{"formula": "VReO3F2", "sg": "Cmcm", "xc": "PBE+U", "cell volume per atom [Å³ per atom]": 13.4}
{"formula": "marcasite-type ruthenium diarsenide", "sg": "Pnnm", "xc": "PET-MAD-S 1.6 (machine-learned potential)", "cell volume per atom [Å³ per atom]": 16.9, "measured": "volume = 16.61 Å³/atom (diffraction)"}
{"formula": "Ga2PAs", "sg": "P3m1", "xc": "PBE", "cell volume per atom [Å³ per atom]": 22.2}
{"formula": "Na5AgF6", "sg": "P2/m", "case": "+1.6% uniaxial strain along [100]", "xc": "PET-MAD-S 1.6 (machine-learned potential)", "cell volume per atom [Å³ per atom]": 12.7}
{"formula": "Ta2SiGe", "sg": "Immm", "xc": "PET-OMAD-S (machine-learned potential)", "cell volume per atom [Å³ per atom]": 15.9}
{"formula": "CdZn2O3", "sg": "Imm2", "case": "+2% biaxial strain in the (001) plane", "xc": "PET-MAD-S 1.6 (machine-learned potential)", "cell volume per atom [Å³ per atom]": 13.1}
{"formula": "Ge4SeS3", "sg": "Pm-3m", "xc": "PBEsol", "remark": "doubtful", "cell volume per atom [Å³ per atom]": 19.7}
{"formula": "TaSbO5", "sg": "Cmcm", "xc": "PBE", "cell volume per atom [Å³ per atom]": 14.1}
{"formula": "CoAsO3", "sg": "R3c", "xc": "MACE-MPA-0 (machine-learned potential)", "remark": "doubtful: it relaxed to a cell whose proportions differ from the given one's by over 8%", "cell volume per atom [Å³ per atom]": 13.8}
{"formula": "rutile titanium dioxide", "sg": "P4_2/mnm", "case": "at 4.5 GPa", "xc": "Buckingham (force field)", "cell volume per atom [Å³ per atom]": 9.9, "measured": "TiO2 (P42/mnm) at ambient pressure: volume = 10.41 Å³/atom (diffraction)"}
{"formula": "Cu4GaAsO8", "sg": "I-4m2", "xc": "r2SCAN", "cell volume per atom [Å³ per atom]": 10.9}
{"formula": "Ru3AuAlB7", "sg": "Pm", "case": "+2% biaxial strain in the (001) plane", "xc": "PET-MAD-S 1.6 (machine-learned potential)", "cell volume per atom [Å³ per atom]": 10.3}
{"formula": "HfZrWC", "sg": "P-6m2", "case": "-3% uniaxial strain along [0001]", "xc": "PBE", "cell volume per atom [Å³ per atom]": 16.3}
{"formula": "ZrTiI8", "sg": "P2", "xc": "PBE+D3(BJ)", "cell volume per atom [Å³ per atom]": 38.1}
{"formula": "Er2CuAl3", "sg": "R-3m", "case": "+1.6% uniaxial strain along [0001]", "xc": "SevenNet-0 (machine-learned potential)", "cell volume per atom [Å³ per atom]": 19.0}
{"formula": "BaMgBiCl", "sg": "P4/nmm", "case": "at 0.5 GPa", "xc": "PBEsol", "cell volume per atom [Å³ per atom]": 34.7}
{"formula": "monoclinic InSe", "sg": "C2/m", "xc": "vdW-DF-cx", "cell volume per atom [Å³ per atom]": 26.4}
{"formula": "Al4N3P", "sg": "Pm", "case": "+0.5% biaxial strain in the (001) plane", "xc": "PBE", "cell volume per atom [Å³ per atom]": 12.8}
{"formula": "Zn4S3Se", "sg": "P3m1", "case": "+0.5% biaxial strain in the (0001) plane", "xc": "AM05", "cell volume per atom [Å³ per atom]": 20.7}
{"formula": "In4Ga2P3Sb3", "sg": "Cm", "xc": "PBEsol", "cell volume per atom [Å³ per atom]": 27.7}
{"formula": "Ta2Nb2V3N7", "sg": "C2/m", "case": "+2.4% biaxial strain in the (001) plane", "xc": "r2SCAN", "cell volume per atom [Å³ per atom]": 10.2}
{"formula": "RbFeTe2", "sg": "C2/c", "case": "+0.75% biaxial strain in the (100) plane", "xc": "PET-OMat-S (machine-learned potential)", "cell volume per atom [Å³ per atom]": 35.8}
{"formula": "InAl3Sb4", "sg": "Pmm2", "case": "-0.75% biaxial strain in the (100) plane", "xc": "MACE-MPA-0 (machine-learned potential)", "cell volume per atom [Å³ per atom]": 31.0}
{"formula": "hafnium silicon telluride (HfSiTe)", "sg": "P4/nmm", "xc": "optB88-vdW", "cell volume per atom [Å³ per atom]": 22.8, "measured": "volume = 21.84 Å³/atom (diffraction)"}